{"compound": "CuAl2-type NiTa2", "method": "RPA@r2SCAN", "E_f [eV atom⁻¹]": -0.21}
{"compound": "GaIn3As4", "space_group": "P-3m1", "system": "+1.5% shear strain between [1-100] and [0001]", "method": "v2-sregTM", "remark": "doubtful", "DOS near EF (about ±0.2 eV) [states/eV per atom]": 0.382}
{"compound": "cubic Ag3FPo", "space_group": "Pm-3m", "method": "r²SCAN", "remark": "doubtful", "V/N [Å^3/atom]": 20.6}
{"compound": "tetragonal F2SeSr2", "space_group": "I4/mmm", "method": "r2SCAN+SOC", "electron band mass [m₀]": 0.62}
{"compound": "La2ZnAl3", "space_group": "R-3m", "method": "GGA-PBEsol", "E_f [eV atom⁻¹]": -0.47}
{"compound": "orthorhombic GeSiTa2", "space_group": "Cmmm", "method": "r2SCAN+rVV10", "DOS near EF (about ±0.2 eV) [states/eV per atom]": 0.390, "mean Fermi velocity ⟨vF⟩ [10⁵ m/s]": 7.812}
{"compound": "Sn2ZnN", "space_group": "C2/m", "method": "LDA", "V/N [Å^3/atom]": 17.1}
{"compound": "tetragonal Cl5NbRb2Se", "space_group": "I4mm", "system": "2 GPa", "method": "HLE16", "computed minimum direct band gap [eV]": 1.589}
{"compound": "monoclinic ClO2Rb", "space_group": "C2/c", "method": "HSE", "computed minimum direct band gap [eV]": 4.742, "hole effective mass (harmonic mean over directions) [m₀]": 4.213}
{"compound": "Hf2TiRh", "space_group": "P4/mmm", "method": "GGA-PBEsol", "E_f [eV atom⁻¹]": -0.44}
{"compound": "orthorhombic Al3AuCu2Sc2Zr", "space_group": "Amm2", "method": "r²SCAN", "DOS near EF (about ±0.2 eV) [states/eV per atom]": 0.612}
{"compound": "monoclinic B2BrI5", "space_group": "Pm", "system": "6 GPa", "method": "B1WC", "computed energy band gap [eV]": 2.81}
{"compound": "orthorhombic Ga5P4Sb", "space_group": "Imm2", "method": "HSE", "computed energy band gap [eV]": 1.36}
{"compound": "tetragonal AsCa4OP", "space_group": "I4mm", "method": "GGA-PBEsol", "bulk modulus K [GPa]": 62}
{"compound": "cubic Cu3PSe4", "space_group": "P-43m", "method": "HSE12s", "computed energy band gap [eV]": 0.00, "experiment": "Cu3PSe4 (Pmn21): band gap = 1.35 eV (optical band gap)"}
{"compound": "trigonal AlAsIn2Sb2", "space_group": "P3m1", "system": "+1% (0001) biaxial strain", "method": "HSE", "computed minimum direct band gap [eV]": 0.203, "energy relative to the unstrained structure [meV/atom]": 2.062, "mean in-plane stress σ∥ (positive = tensile) [GPa]": 1.057}
{"compound": "trigonal S3SnTeV", "space_group": "P3m1", "method": "r2SCAN+D3(BJ)", "V/N [Å^3/atom]": 22.0}
{"compound": "Ru2Ge", "space_group": "Fm-3m", "method": "RPA@r2SCAN", "E_f [eV atom⁻¹]": 0.28}
{"compound": "cubic Ba4O3", "space_group": "P-43m", "system": "+3.6% (111) biaxial strain", "method": "mBEEF", "V/N [Å^3/atom]": 32.8}
{"compound": "tetragonal BMg3N3", "space_group": "P4/mmm", "system": "-1.5% (001) biaxial strain", "method": "GGA-PBEsol", "softest optical mode frequency at q = 0 (negative if unstable) [cm^-1]": 144.5}
{"compound": "tetragonal AuCu2Zn5", "space_group": "I4/mmm", "system": "in the Pd5AuCu2 lattice", "method": "GGA-PBEsol", "remark": "doubtful", "e-ph resistivity at 300 K (I ∥ ab) [micro-ohm cm]": 6.548, "EPC constant λ": 0.406, "electron MFP at 300 K [nm]": 14.00}
{"compound": "cubic CHf8N", "space_group": "Fm-3m", "method": "SevenNet-l3i5 (machine-learned potential)", "softest optical mode frequency at q = 0 (negative if unstable) [cm^-1]": 42.33}
{"compound": "tetragonal Si2Zr", "space_group": "I4/mmm", "method": "r2SCAN+rVV10", "V/N [Å^3/atom]": 16.3, "experiment": "Si2Zr (Cmcm): volume = 16.71 Å³/atom (diffraction)"}
{"compound": "tetragonal AlPSe4", "space_group": "I-4", "method": "r²SCAN", "V/N [Å^3/atom]": 26.7}